Computed values

## MgMnRhPt (F-43m, No. 216)
MACE-MPA-0 (machine-learned potential) results
formation energy: -0.52 eV atom⁻¹

## Ba₂H₃Br (P-3m1, No. 164)
SevenNet-0 (machine-learned potential) results
formation energy: -1.06 eV atom⁻¹

## TaWMo₄CoIr (Pmm2, No. 25)
r2SCAN results
magnetic moment per atom: 0.34 μB per atom

## C₆Br₃F₃ (C2/c, No. 15)
rev-vdW-DF2 results
V/N: 17.1 Å³ per atom

## MgZrPd₂ (Cmmm, No. 65)
LDA results
theoretical E_gap: 0.00 eV

## Nb₃NiO₈ (Cm, No. 8), on the lattice of V3NiO8
r2SCAN results
remark: doubtful: a control may not isolate what it is meant to, or may not be quite as described
largest single-site spin moment (m_max): 1.286 μ_B

## β-magnesium silicide
r2SCAN results
V/N: 21.1 Å³ per atom
measured: volume 21.22 Å³/atom (diffraction)

## RbK₂Cu₃Bi₂ (R-3m, No. 166)
r2SCAN results
elastic tensor component C13: 13.36 GPa
elastic tensor component C33: 35.01 GPa
elastic tensor component C44: 15.30 GPa
Poisson's ratio (Voigt–Reuss–Hill average): 0.272
longitudinal sound speed in the polycrystalline material: 2.544 km s⁻¹
transverse acoustic velocity vT in polycrystalline form: 1.424 km s⁻¹

## ordered GaSb₀.₂₅As₀.₇₅ (Pm, No. 6)
evGW@r2SCAN results
theoretical E_gap: 0.66 eV
measured: GaSb0.25As0.75 (alloy, F-43m): band gap 1.08 eV (film, 300 K, photoemission)

## C₁₄H₁₈Br₂At₂N₂ (P-1, No. 2), -0.75% uniaxial strain along [100]
HSE06 results
remark: doubtful
electron band mass: 2.74 m_0

## RhCu₃ (I4/mmm, No. 139), +3.6% shear strain between [100] and [001]
AM05 results
theoretical E_gap: 0.00 eV

## Ca₂Sc₃Se₆ (C2/m, No. 12), on the lattice of Ca2Sc3S6
v2-sregTM results
density of states N(E) averaged over approximately EF ± 0.4 eV: 0.270 states/eV per atom

## Ni₆Ga₂Zn (C2/m, No. 12)
HSE06 results
density of states N(E) averaged over approximately EF ± 0.2 eV: 0.448 states/eV per atom

## LiHoO₂ (R-3m, No. 166)
HSE06 results
theoretical E_gap: 5.61 eV

## Cu₂Co₇Ni (P3m1, No. 156), at 20 GPa
PBEsol results
lattice constant a: 2.401 Å
c-axis length: 19.61 Å
density: 10.15 g/cm3
mean NN distance: 2.364 Å
mean distance d_avg of the 12 nearest atoms from the Cu site: 2.427 Å

## W₂ReS₄Se₂ (Cm, No. 8), at 4 GPa
rev-vdW-DF2 results
density of states N(E) averaged over approximately EF ± 0.2 eV: 0.415 states/eV per atom

## YIrP (P-6m2)
PBEsol results
Debye temperature ΘD from the average sound velocity: 297.0 K

## Pd₈Te (I4/mmm, No. 139)
MACE-MPA-0 (machine-learned potential) results
V/N: 16.0 Å³ per atom

## Zr₆RuRh (I4/mmm, No. 139), -2.4% biaxial strain in the (001) plane
r2SCAN results
lattice strain Δd/d0 of the (001) planes: 2.990 %

## Mo₅Fe (C2/m, No. 12)
r2SCAN results
V/N: 15.2 Å³ per atom

## K2Ti4O9 (C2/m), -1.2% uniaxial strain along [010]
HSE06 results
remark: doubtful: the k-points may have missed a band edge, or a crossing of bands
electron band mass: 2.28 m_0

## Ag2CuInS4 (I-42m), +0.8% biaxial strain in the (001) plane
PBEsol results
remark: doubtful: the average over energy may be far from the value at the Fermi level itself, and can even change the other way
density of states N(E) averaged over approximately EF ± 0.2 eV: 0.668 states/eV per atom

## Mg5HgSSe5 (R3)
HSE06 results
V/N: 26.1 Å³ per atom

## Ge₈H₂₄N₆NiO₄ (P-1, No. 2)
LDA+U results
remark: doubtful
directionally averaged hole effective mass (harmonic mean): 2.560 m_0